First-principles data

L10 CoPd | PW91 | magnetization M 1.14 μB/atom; vs experimental value: CoPd (alloy, Fm-3m): saturation moment per atom = 1.165 μB (magnetic induction)
Au (space group Fm-3m), (110) surface, 17.3 Å film | PW91 (remark: doubtful: it includes the strain energy of another functional's geometry) | γ$_{surf}$ 0.87 J m-2; vs experimental value: Au (Fm-3m): mean surface energy = 1.4 J/m² (solid-vapor)
Cs2AgInCl6 double perovskite (space group Fm-3m) | PBE | cell volume per atom 30.2 Å3/atom; vs experimental value: volume = 28.68 Å³/atom (213 K, diffraction)
Y$_2$TaNbO$_8$ (space group No. 5), neutral missing oxygen atom (VO) (site 2 of 4), 24-atom supercell | PBE | greatest distance moved by any host atom 0.101 angstrom
NaBiS$_2$(11$\bar{2}$0) slab (space group No. 166), 8.0 Å slab | r²SCAN | electron affinity (EA) 2.82 eV
SnPtSe2S2, sheet | revPBE | electron affinity (EA) 4.53 eV
HfZr2CN2 (space group P3m1) | PBE | average DOS within approximately ±0.4 eV of the Fermi level 0.287 states/eV per atom
MgZn$_4$S$_4$Se (space group No. 160) | PET-MAD-S 1.6+D3(BJ) (machine-learned potential) | cell volume per atom 20.4 Å3/atom